Calculated properties

With DFT-LDA, we obtain for Cd8SeTe7 (Pmm2, No. 25) (using the Hg8SeTe7 cell parameters) an orientationally averaged effective hole mass (harmonic average) of 0.097 m_0.

With optB88-vdW, we obtain for NbPt4Se8Te2 (P3m1, No. 156) (+2.4% biaxial strain parallel to (0001)) a density of electronic states g(E) within roughly 0.4 eV on either side of the Fermi level of 0.368 states/eV per atom.

Calculations on Pd6NiBi (P4/mmm) with PET-OMat-S (machine-learned potential) yield a bulk modulus B of 140 GPa.

Calculations on MgAgScSe3 (Cm) with DFT (PBEsol) (remark: doubtful) yield an electron band mass of 0.32 m_0.

Calculations on As3Cd2KMg2 (R-3m, No. 166) with HSE06 hybrid DFT yield a theoretical electronic band gap of 0.5 eV.

Calculations on NbSi4Ti (C2/m, No. 12) (+1.5% biaxial strain parallel to (001)) with MS2 yield a density of electronic states g(E) within roughly 0.4 eV on either side of the Fermi level of 0.409 states/eV per atom.

Calculations on MoPt14V (Imm2, No. 44) with PBEsol+DMFT yield a long-time d-shell moment in the paramagnet (maximum over sites) of 0.700 μ_B, a maximum short-time (τ = 0) d-shell moment of 2.006 μ_B and a m*/m_band of 1.094.

With LDA (VWN), we obtain for Ir3MnO8 (R-3m, No. 166) a net spin moment of 0.2 Bohr magnetons per atom.

Calculations on SnTi3 (Pm-3m, No. 221) (-1.6% biaxial strain parallel to (001)) with r2SCAN meta-GGA (remark: doubtful: the average over energy may be far from the value at the Fermi level itself, and can even change the other way) yield a density of electronic states g(E) within roughly 0.2 eV on either side of the Fermi level of 1.210 states/eV per atom.

Calculations on Fe5NiPdPt (Imma, No. 74) with MACE-MPA-0 (machine-learned potential) yield a bulk modulus B of 164 GPa.

Calculations on Ge10PbSn5 (P3m1, No. 156) ((0001) in-plane biaxial strain of +2%, no out-of-plane cell relaxation) with PET-OMat-S (machine-learned potential) yield a total energy per atom referenced to zero strain of 7.525 meV atom⁻¹ and an average of the two in-plane principal stresses (tension taken as positive) of 1.988 GPa.

Calculations on NbRhCoCu (F-43m) with MACE-MPA-0 (machine-learned potential) yield a frequency of the lowest Γ-point optical mode (negative values denote imaginary frequencies) of 180.0 cm⁻¹.

Calculations on As2Cs2OSc2 (I4/mmm, No. 139) with rev-vdW-DF2 yield an average volume per atom of 26 Å³/atom.

Calculations on C4H6As10 (P21/c) with HISS yield a theoretical electronic band gap of 0.8 eV.

Calculations on CrCo5 (P-62m) with PET-OMat-S (machine-learned potential) yield a bulk modulus B of 143 GPa.

With SevenNet-l3i5 (machine-learned potential), we obtain for Ag3LaYZn (Cm, No. 8) (-1% biaxial strain parallel to (100)) a total energy per atom referenced to zero strain of 0.819 meV atom⁻¹ and an average of the two in-plane principal stresses (tension taken as positive) of -0.589 GPa.

Calculations on Na5BiO5 (C2/m) with HSE06 hybrid DFT yield a theoretical electronic band gap of 2.4 eV.

Calculations on Ag2SSe3SiZn (Cm, No. 8) with GAM (remark: without LO-TO splitting) yield a highest optical phonon frequency at Γ of 455 cm⁻¹.

Calculations on Mg2SnY3 (P-3m1, No. 164) (-2.4% biaxial strain parallel to (0001)) with HSE06 hybrid DFT yield a theoretical electronic band gap of 0.0 eV.

Calculations on F6NNaRb2 (Fm-3m, No. 225) with r2SCAN+D3(BJ) yield an orientationally averaged effective hole mass (harmonic average) of 6.738 m_0.

With SCAN, we obtain for Ta2B (I4/mcm) a density of electronic states g(E) within roughly 0.2 eV on either side of the Fermi level of 0.433 states/eV per atom.

Calculations on Ni6CuAu (P2/m) with PBEsol+DMFT yield a long-time d-shell moment in the paramagnet (maximum over sites) of 0.388 μ_B, a maximum short-time (τ = 0) d-shell moment of 1.031 μ_B and a m*/m_band of 2.522.

Calculations on C18H10Cl2O2S2 (P-1, No. 2) (uniaxial strain ∥ [100]: -1.2%) with HSE06+D3(BJ) yield an average volume per atom of 11 Å³/atom. When unstrained C18H10Cl2O2S2 (P-1) is measured, the volume is 11.20 Å³/atom (130 K, diffraction).

With DD-r2SCANH, we obtain for F6GaLu (R-3, No. 148) a theoretical minimum direct band gap of 12.55 eV.